First-principles data

calcium zinc oxide Ca₃ZnO₄ (space group P4̄3m) by GGA-PBE (remark: doubtful) => atomic volume 16.4 Å³ per atom
rhodium telluride Rh₃Te₄ (space group C2/m) by MACE-MPA-0 (machine-learned potential) => atomic volume 22.7 Å³ per atom
NaTl (space group Fd-3m) by PET-OMat-S (machine-learned potential) => atomic volume 28.0 Å³ per atom [measured: volume 25.97 Å³/atom (diffraction)]
demicheleite-(I) (bismuth sulfide iodide) by MACE-MPA-0+D3(BJ) (machine-learned potential) => atomic volume 30.4 Å³ per atom [measured: volume 29.62 Å³/atom (diffraction)]
Au-Cu-Ag-Sn compound Au₄CuAgSn₆ (space group P3m1) by r2SCAN meta-GGA => atomic volume 22.3 Å³ per atom
Sc2InAlN4 (space group Pmm2) by GGA-PBEsol => atomic volume 10.9 Å³ per atom
auric oxide (space group Fdd2) by SevenNet-l3i5 (machine-learned potential) => atomic volume 14.1 Å³ per atom [measured: volume 12.95 Å³/atom (diffraction)]
zirconium iron silicide ZrFe₆Si₆ (space group P6/mmm) by MACE-MPA-0 (machine-learned potential) (remark: not the ground state) => atomic volume 12.2 Å³ per atom
barium aluminum silicide Ba₃Al₂Si₂ (space group Immm) by GGA-PBEsol => atomic volume 30.4 Å³ per atom [measured: volume 29.86 Å³/atom (diffraction)]
HfZr3Nb4N8 (space group P-6m2) by PET-MAD-S 1.6 (machine-learned potential) => atomic volume 11.3 Å³ per atom
Zr2CN (space group P4/mmm) by AM05 => atomic volume 12.3 Å³ per atom
Ca₆SiGeO₂ (space group Imm2) by SevenNet-0+D3(BJ) (machine-learned potential) => atomic volume 20.4 Å³ per atom
half-Heusler HfNiSi by GGA-PBEsol => atomic volume 15.7 Å³ per atom
Ca2N (space group R-3m) by PET-MAD-S 1.6 (machine-learned potential) => atomic volume 23.8 Å³ per atom [measured: volume 24.02 Å³/atom (298 K, diffraction)]
tin silicide SnSi₅ (space group Imm2) by r2SCAN meta-GGA => atomic volume 22.2 Å³ per atom
ilmenite-type zinc metatitanate (space group R3̄) by PET-OMat-S (machine-learned potential) => atomic volume 10.7 Å³ per atom
indium gallium aluminum arsenide In₂Ga₃AlAs₆ (space group Cm) by GGA-PBEsol => atomic volume 24.4 Å³ per atom
Al₂B₂N₂SbAs (space group Pmm2) by PBE+D3(BJ) => atomic volume 16.4 Å³ per atom
In2Si2O7 (space group C2/m) by SevenNet-l3i5 (machine-learned potential) => atomic volume 12.4 Å³ per atom [measured: volume 11.89 Å³/atom (300 K, diffraction)]
antimony triselenide (space group Pnma) by PBE+D3(BJ) => atomic volume 26.3 Å³ per atom [measured: volume 26.92 Å³/atom (diffraction)]
barium lead hafnium oxide Ba₂PbHfO₆ (space group Fm3̄m) by MACE-MPA-0 (machine-learned potential) => atomic volume 15.6 Å³ per atom
lithium tantalate (space group Cmcm) by GGA-PBEsol => atomic volume 13.9 Å³ per atom [measured: LiTaO3 (R3c): volume 10.56 Å³/atom (diffraction)]
Li-Ag compound Li₃Ag (space group Pm3̄m) by GGA-PBEsol => atomic volume 16.4 Å³ per atom
HfSn₂GeO₈ (space group P1̄) by DFT-LDA => atomic volume 11.3 Å³ per atom
α-quartz SiO2 (space group P3121) by Vashishta (force field) => atomic volume 12.6 Å³ per atom [measured: volume 13.03 Å³/atom (diffraction)]
NaLiTaNbS₆ (space group R3) by GGA-PBE => atomic volume 20.8 Å³ per atom
BC8 silicon by r2SCAN meta-GGA => atomic volume 18.3 Å³ per atom [measured: volume 18.26 Å³/atom (diffraction)]
GeSi5 (space group Imm2) by GGA-PBEsol => atomic volume 20.4 Å³ per atom
lead tin oxide PbSn₂O₃ (space group Pmmn) by DFT-LDA => atomic volume 17.4 Å³ per atom
sodium silver aluminum oxide NaAg₂Al₃O₆ (space group C2/m) by MACE-MPA-0 (machine-learned potential) => atomic volume 10.7 Å³ per atom
epsilon-tantalum mononitride (space group P6̄2m) by PET-MAD-S 1.6 (machine-learned potential) => atomic volume 11.5 Å³ per atom [measured: volume 11.34 Å³/atom (diffraction)]
In2AlGaP2As2 (space group Fmm2) by PET-OMAD-S+D3(BJ) (machine-learned potential) => atomic volume 23.3 Å³ per atom